First-principles data

Compound	Space group	System	experiment	Functional	Remark	Result
β-Ga2O3	-	+1% uniaxial strain parallel to [010]	unstrained Ga2O3 (β, C2/m): thermal conductivity 21 W/(m K)	PET-MAD-S 1.6 (machine-learned potential)	-	isotropic average of the lattice thermal conductivity tensor at 300 K 15.77 W m-1 K-1; average lattice thermal conductivity of the isotopically pure crystal at 300 K 15.91 W m-1 K-1
As5P3	P3m1	+2% uniaxial strain parallel to [11-20]	-	r2SCAN+D3(BJ)	without LO-TO splitting	top zone-centre optical mode 399 cm⁻¹
Si3Ge2Sn	I-4m2	-2.4% uniaxial strain parallel to [001]	-	GFN1-xTB (tight binding)	-	volume per atom 23.9 A^3/atom
RuIr	P4/nmm	-	-	PBEsol	-	ρ(300 K) 7.3 μΩ-cm
Ti4PbGe	P-6m2	-	-	MACE-MPA-0 (machine-learned potential)	-	volume per atom 17.4 A^3/atom
rhombohedral LaAlO3	-	(0001) plane strained biaxially by -4.5%	unstrained LaAlO3 (R-3c): volume 11.05 Å³/atom (diffraction)	PBEsol	-	volume per atom 10.1 A^3/atom
LaZn2Ge2	P-3m1	-	-	PBEsol	-	D(E) averaged from about 0.2 eV below to about 0.2 eV above E_F 0.475 states/eV per atom; direction-averaged Drude plasma frequency 4.894 eV; intraband plasma frequency ω_p (E ∥ ab) 4.768 eV; Drude plasma energy ħω_p along the c axis 5.137 eV; orientation-averaged ρλ product 13.84 10⁻¹⁶ Ω m²; in-plane ρ_0 × λ (⊥ c) 14.49 10⁻¹⁶ Ω m²
TeS2	R-3m	-	-	HSE06+D3	without LO-TO splitting	top zone-centre optical mode 309 cm⁻¹